PET-MAD-S 1.6 (machine-learned potential) run on PbSn4 (I-4m2) finished: elastic constant C44 = 21.77 GPa
DFT (PBEsol) run on γ-germanium nitride (No. 227), C substitutional on N (CN), 3.12% C doping finished: total spin moment per cell = 1 Bohr magnetons, max. atomic spin moment m_s = 0.227 Bohr magnetons
DFT (PBEsol) run on Hf2Pd (No. 139), (1 0 0) slab, 9.8 Å thick film finished: work function Φ = 3.8 eV
DFT (PBEsol) run on ZrMoN2 (No. 187), neutral Zr vacancy (VZr), cell size N_atoms = 36 finished: mean outward displacement of first-shell atoms from the defect site = 0.063 Å, max. displacement of host atoms = 0.073 Å
vdW-DF-cx run on magnesium oxide (MgO), (0 0 1) slab, 12.6 Å thick film finished: ionization potential = 5.0 eV; vs experiment: MgO (Fm-3m): ionisation energy 9.1 eV (UPS)
MACE-MPA-0 (machine-learned potential) run on PdNiGeSi (Pmc21) finished: volume = 14 Å³/atom
DFT (PBEsol) run on zinc-blende GaP (F-43m) finished: length of lattice vector a = 5.436 Å, crystal density = 4.165 g/cm³, mean nearest-neighbor separation = 2.354 Å, average distance d_avg from Ga to the 4 nearest atoms = 2.354 Å; vs experiment: a = 5.451 Å (powder X-ray diffraction), density 4.13 g/cm³ (theoretical density)
DFT (PBEsol) run on Ba2SrPbF4Cl2I2 (Pm) finished: average distance d_avg from Sr to the 4 nearest atoms = 2.520 Å, average distance d_avg from Pb to the 4 nearest atoms = 2.511 Å